DFT results

Within r²SCAN, La₃Y₂LuSb₃P₃ in Cm is found to have a volume of 28.4 Å³/atom.
orthorhombic B$_{4}$ClF$_{3}$Se$_{4}$ in Amm2, orthorhombic was studied in rVV10, where its volume equals 21.6 Å³/atom.
Within r2SCAN+rVV10, hexagonal AlTa$_{2}$ in P$\bar{6}$2m, hexagonal is found to have a volume of 17.3 Å³/atom.
Within r2SCAN+rVV10, orthorhombic ordered Ge$_{0.3}$Si$_{0.7}$ in Imm2, orthorhombic (+1% uniaxial strain along [010]) is found to have a volume of 20.9 Å³/atom.
K2TaNbO6 in Imm2 was studied in HSE, where its volume equals 12.8 Å³/atom.
Within r²SCAN, tetragonal Al$_{2}$ScTiZn$_{4}$ in P4/mmm, tetragonal is found to have a volume of 15.5 Å³/atom.
GaBF4 in I-42m was studied in r²SCAN, where its volume equals 15.1 Å³/atom.
Within MACE-MPA-0 (machine-learned potential), hexagonal AgAlO$_{2}$ in P6$_{3}$/mmc, hexagonal is found to have a volume of 11.5 Å³/atom. In the lab, it shows a volume of 11.09 Å³/atom (diffraction).
rhombohedral NiO$_{3}$Si in R$\bar{3}$, rhombohedral (-2.25% uniaxial strain along [0001]) was studied in HSE, where its volume equals 8.6 Å³/atom.
rhombohedral AgCu$_{2}$Sn$_{4}$ in R$\bar{3}$m, rhombohedral was studied in r²SCAN, where its volume equals 21.4 Å³/atom.
Within r2SCAN+D3(BJ), monoclinic ordered CaOBr$_{0.5}$Cl$_{0.5}$ in C2/m, monoclinic is found to have a volume of 20.4 Å³/atom.
rutile O$_{2}$Sn in P4$_{2}$/mnm, tetragonal (-1% uniaxial strain along [001]) was studied in GGA-PBEsol, where its volume equals 12.2 Å³/atom. Experiment gives unstrained O2Sn (P42/mnm) a volume of 11.91 Å³/atom (diffraction).